DFT results

Within PBE0@PBE, the lead aluminum tin oxide PbAl2SnO6 (I-42m) is found to have a theoretical lowest direct band-gap energy E_dir of 3.476 eV.

Within PBE0@PBE, h-MgO (pressure: 4 GPa) is found to have a theoretical lowest direct band-gap energy E_dir of 5.872 eV. Experimentally, MgO (Fm-3m) at ambient pressure has a band gap of 8.0 eV (probably optical gap).

antifluorite Li2S (Fm-3m) (-2% biaxial strain in the (001) plane) was studied in PBEsol, where its theoretical lowest direct band-gap energy E_dir equals 4.334 eV.

zinc-blende CdS (F-43m) (pressure: 8 GPa) was studied in GW (G₀W₀@PBE), where its theoretical lowest direct band-gap energy E_dir equals 2.192 eV. In experiments on CdS (sphalerite, F-43m) at ambient pressure, the band gap is 2.42 eV (298 K).

Within PBE0, AuI (P42/ncm) (+3% biaxial strain in the (001) plane) is found to have a theoretical lowest direct band-gap energy E_dir of 3.294 eV.

Within HSE06@PBE, Ga3Al3Sb4As2 (Pmm2) is found to have a theoretical lowest direct band-gap energy E_dir of 0.941 eV.

A sheet of InGaSe2 was studied in PBEsol, where its theoretical lowest direct band-gap energy E_dir equals 1.706 eV.

Within HSE06, a sheet of GeSc2Se4 is found to have a theoretical lowest direct band-gap energy E_dir of 1.214 eV.

InGaPAs (Cm) (+0.75% uniaxial strain along [010]) was studied in PBE0@PBE, where its theoretical lowest direct band-gap energy E_dir equals 1.792 eV.

lonsdaleite (C) (P6_3/mmc) (ε_biax = +2% in the (0001) plane) was studied in GW (G₀W₀@PBE), where its theoretical lowest direct band-gap energy E_dir equals 6.349 eV. In experiments on C (Fd-3m), the smallest direct gap is 7.06 eV (extrapolated to 0 K, by spectroscopic ellipsometry, on type IIa diamond, or 7.14 eV by another analysis of the spectra).

Within LDA, the magnesium aluminum hafnium oxide MgAl2HfO6 (R32) is found to have a theoretical lowest direct band-gap energy E_dir of 3.886 eV.

LiSrGaP2 (I-4m2) (-2% uniaxial strain along [110]) was studied in HSE06@PBE, where its theoretical lowest direct band-gap energy E_dir equals 1.641 eV.